Simulation summary

Crystal	Space group	System	Theory	Calculated energy gap [eV]	experiment
Sn$_3$P$_4$	P$\bar{4}$3m	(111) in-plane biaxial strain of +0.8%	DD-RSH-CAM	1.39	-
Al$_7$As$_4$Sb$_3$	R3	uniaxial strain ∥ [0001]: +2.4%	LDA	1.25	Al7As4Sb3 (alloy, F-43m): band gap = 1.64 eV (film, photocurrent spectrum)